Calculated properties

When MnPt4Ta2V [Cmmm] is calculated with r2SCAN, the volume is 15.2 Å³ per atom.

When F6SrTi [R-3m] is calculated with WC, the volume is 12.9 Å³ per atom.

We ran r2SCAN+D3(BJ) on BiInS3 [Cmc21] and found that its volume is 26.7 Å³ per atom.

We ran HSE12 on Mg2O8PbSnZn2 [C2/m] and found that its volume is 11.7 Å³ per atom.

We ran r2SCAN on S3SeSnSr2 [Ama2] and found that its volume is 28.4 Å³ per atom.

We ran r2SCAN on Hg3PbS4 [I-42m] and found that its volume is 28.2 Å³ per atom.

We ran r2SCAN on Cr3CuIr2Zr6 [Cmmm] and found that its volume is 17.6 Å³ per atom.

When NiSi (Pnma) is measured, the volume is 12.15 Å³/atom (diffraction). When B31 NiSi is calculated with HSE06, the volume is 11.8 Å³ per atom.

We ran optPBE-vdW on ordered Hf0.5Zr0.5S1.5Se0.5 [Cm] and found that its volume is 24.2 Å³ per atom.

When AgInMnS3 [P1] is calculated with PET-OMat-S (machine-learned potential), the volume is 24.0 Å³ per atom.

When ordered Ga2CS0.5Se0.5 [I-4] is calculated with r2SCAN, the volume is 16.4 Å³ per atom.

We ran vdW-DF3-opt2 on ordered TiS0.4Se1.2Te0.4 [P3m1] (+2% biaxial strain in the (0001) plane) and found that its volume is 22.5 Å³ per atom.

We ran r2SCAN+D3(BJ)-ATM on La4O9Y2 [P-3m1] and found that its volume is 15.4 Å³ per atom.

We ran r2SCAN on Bi2Ga2O7Sr [R32] and found that its volume is 17.3 Å³ per atom.

Measurements on Al4C3 (R-3m) find a volume of 11.42 Å³/atom (diffraction). When rhombohedral Al4C3 [R-3m] is calculated with r2SCAN, the volume is 11.4 Å³ per atom.

Measurements on BNaPt3 (P6/mmm) find a volume of 14.67 Å³/atom (diffraction). We ran HSE06 on BNaPt3 [P6/mmm] and found that its volume is 14.7 Å³ per atom.

We ran CAM-B3LYP on Ca2LaO6Ta [R-3] and found that its volume is 14.5 Å³ per atom.

In experiments on NiS (R3m), the volume is 14.02 Å³/atom (diffraction). When NiS [R-3m] is calculated with r2SCAN+rVV10, the volume is 15.7 Å³ per atom.

Experimentally, AsB (F-43m) has a volume of 13.63 Å³/atom (diffraction). When zincblende AsB is calculated with PBEsol+D3, the volume is 13.7 Å³ per atom.

We ran PET-MAD-S 1.6 (machine-learned potential) on Al6AsP5 [P-4m2] (+1.6% uniaxial strain along [001]) and found that its volume is 21.0 Å³ per atom.

We ran PBEsol on LaGaSi [Pmmm] and found that its volume is 21.7 Å³ per atom.

When CdIr2Sn2 [P-3m1] (+1% biaxial strain in the (0001) plane) is calculated with CHGNet 0.3.0 (machine-learned potential), the volume is 20.4 Å³ per atom.

When SrNiAgZn2 [Cmcm] is calculated with r2SCAN+rVV10, the volume is 19.3 Å³ per atom.

We ran MACE-MPA-0 (machine-learned potential) on BaHf3Se8Sr [Cm] and found that its volume is 30.5 Å³ per atom.

We ran optB88-vdW on Br3Cl2In3Tl2 [Cm] and found that its volume is 35.6 Å³ per atom.

We ran MS-PBEl on ordered Ir2Ge0.5Si0.5 [P4/mmm] and found that its volume is 15.1 Å³ per atom.

When Cl2MnZn [C2/m] is calculated with r2SCAN, the volume is 26.9 Å³ per atom.

We ran PBEsol on CuLaN [P4/nmm] and found that its volume is 16.4 Å³ per atom.

When Al5Hf [Cmmm] is calculated with PBEsol, the volume is 16.7 Å³ per atom.

We ran WC on Br6CdCs2Sn [Fm-3m] and found that its volume is 36.1 Å³ per atom.

When ZrTa2C [P63/mmc] is calculated with r2SCAN+SOC, the volume is 16.2 Å³ per atom.

When BaNiSn3 [I4mm] is calculated with PET-OMAD-S (machine-learned potential), the volume is 24.8 Å³ per atom.